Calculated properties

When a thin film exposing the (010) face of ordered PtGe0.5Si0.5 (film thickness ~12 Å, plane indexed on the ordered lattice, Pb replacing the outermost Ge atoms) is calculated with GGA-PBE, the vacuum work function is 4.07 eV.
We ran LDA on theta-Al2Cu (space group I4/mcm) and found that its average DOS within approximately ±0.2 eV of the Fermi level is 0.346 states/eV per atom.
When Sc3Al2N5 (space group C2/m) is calculated with r²SCAN, the cell volume per atom is 10.2 Å³ per atom.
We ran WC on In-site Ga in a sheet of InBiSe3 (biaxially strained in plane by -0.8%, doped at 1 in 7) (remark: doubtful) and found that its ionization energy is 5.95 eV.
We ran GGA-PBE on the (110) surface of rock-salt CaSe (space group Fm-3m) (6.3 Å film) and found that its ionization energy is 4.01 eV.
We ran GGA-PBE on Ti-site Sc (site 1 of 2) in Ti2Si3C5 (space group P3m1, #156) (1-in-6 replacement) and found that its computed max. energy gap near EF is 0.874 eV and its computed energy separation between the highest filled and lowest empty states is 0.000 eV.
We ran PET-MAD-S 1.6+D3(BJ) (machine-learned potential) on LaSO (space group Cmce, #64) and found that its cell volume per atom is 19.1 Å³ per atom. In experiments on it, the volume is 19.43 Å³/atom (diffraction).
We ran GGA-PBEsol on AlNiReLu (space group F-43m, #216) and found that its average DOS within approximately ±0.2 eV of the Fermi level is 0.803 states/eV per atom and its average band velocity magnitude at EF is 3.963 10⁵ m/s.
When P substituting for Si (site 4 of 13) in Ge3Si13 (space group P1) (1 in 26) is calculated with GGA-PBE (remark: doubtful: it includes the strain energy of another functional's geometry), the substitution energy E_sub is 0.19 eV.
We ran r²SCAN on a (110) slab of SnPd2Li (space group Fm-3m, #225) (6.6 Å thick layer) and found that its mean NN distance is 2.631 Å, its height difference between the highest and lowest nuclei in the film is 4.772 Å and its smallest interatomic separation is 2.499 Å.
When a 2D form of C (space group R-3m, #166) (2L) is calculated with LAK (remark: doubtful), the vacuum work function is 4.24 eV. Experiment gives C (graphene, P63/mmc) a work function of 4.34 eV (monolayer, film).
When the neutral N vacancy (next to 6 Sc) in ordered Sc0.75Al0.25N (space group Pm-3m, #221) (32-atom supercell) is calculated with GGA-PBEsol (remark: doubtful), the net spin magnetization integrated over the cell is 0.209 μ_B and the maximum spin magnetic moment on a single atom is 0.014 μ_B.
When Zn substituting for Ga (next to 1 Ga and 3 S) in InGaSSe (space group P3m1) (1 in 8) is calculated with PBE+D3(BJ), the a-axis lattice constant is 3.828 Å, the c is 15.87 Å, the mean dopant-site bond length (CN = 4) is 2.409 Å and the lattice volume change on a per-atom basis is -0.837 %.
We ran HSE06@PBE on ZnCd4MgSe6 (space group Pm, #6) and found that its computed E_gap is 1.84 eV.
We ran GGA-PBEsol on the (100) surface of Ti2Cu (space group I4/mmm) (5.8 Å film) and found that its vacuum work function is 3.70 eV.
We ran HSE06 on a (10-10) film of ZnS (about 10 Å thick) and found that its computed E_gap is 3.53 eV.
We ran GGA-PBE on the (010) surface of Zr2NbN3 (space group Immm) (9.1 Å film) and found that its surface formation energy is 1.35 J m-2.
We ran LDA on a (11-20) slab of ordered PbS0.6Te0.4 (space group R-3m, #166) (8.6 Å thick layer) (remark: doubtful: it includes the strain energy of another functional's geometry) and found that its surface formation energy is 0.41 J m-2.
When Sc substituting for Zr in cubic CoZrF6 (space group Fm-3m) (1 in 4) is calculated with r²SCAN (remark: doubtful: the cells may be in different spin or electronic states, so their differences needn't come from the stated change), the average DOS within approximately ±0.4 eV of the Fermi level is 0.381 states/eV per atom.
When a 2D form of MoSeTe (space group R3m, #160) (4L) is calculated with PBE+D3(BJ), the energy of cleavage is 0.69 J m-2.
When Sn3S2Se4 (space group C2/m, #12) is calculated with r2SCAN+D3(BJ), the enthalpy of formation is -0.48 eV/atom.
We ran GGA-PBE on a (11-20) slab of w-BN (6.4 Å thick layer) and found that its mean NN distance is 1.495 Å, its height difference between the highest and lowest nuclei in the film is 5.027 Å and its smallest interatomic separation is 1.416 Å.
When zinc-blende AlP (space group F-43m, #216) is calculated with GGA-PBEsol, the a-axis lattice constant is 5.471 Å, the ρ is 2.350 g/cm^3, the mean NN distance is 2.369 Å and the Al–neighbour distance averaged over the 4 closest atoms is 2.369 Å. In the lab, it shows a = 5.463 Å and a density of 2.42 g/cm³ (zincblende, 298 K).
When Sn-site Al in Sn3MoS8 (space group R-3m, #166) (1-in-6 replacement) is calculated with GGA-PBE, the substitution energy E_sub is -1.26 eV.